1. InCu$_{7}$O$_{4}$ (No. 12), -3% biaxial strain in (001), no Poisson relaxation: PBEsol (remark: without LO-TO splitting) top zone-centre optical mode 709 1/cm
2. YScN$_{2}$ (No. 123), +2% [110] uniaxial strain: PBEsol (remark: without LO-TO splitting) top zone-centre optical mode 527 1/cm
3. Fe$_{3}$GaC (No. 221): PBE (remark: without LO-TO splitting) top zone-centre optical mode 637 1/cm
4. MgGeN$_{2}$ (No. 160): PBEsol (remark: without LO-TO splitting) top zone-centre optical mode 820 1/cm
5. AlSb (No. 59), under biaxial strain of -0.8% in the (100) plane: PBE (remark: without LO-TO splitting) top zone-centre optical mode 214 1/cm [measured: unstrained AlSb (F-43m): highest zone-centre phonon = 319 cm⁻¹ (infrared reststrahlen reflectivity)]
6. WO$_{3}$ (No. 129), under biaxial strain of -1.6% in the (001) plane: PET-MAD-S 1.6 (machine-learned potential) (remark: without LO-TO splitting) top zone-centre optical mode 1086 1/cm
7. CuLi$_{2}$Sb (No. 225), lattice fixed to that of NaLi$_{2}$Sb: r²SCAN (remark: without LO-TO splitting) top zone-centre optical mode 250 1/cm
8. W$_{2}$ZnAl (No. 123): SevenNet-l3i5 (machine-learned potential) (remark: without LO-TO splitting) top zone-centre optical mode 284 1/cm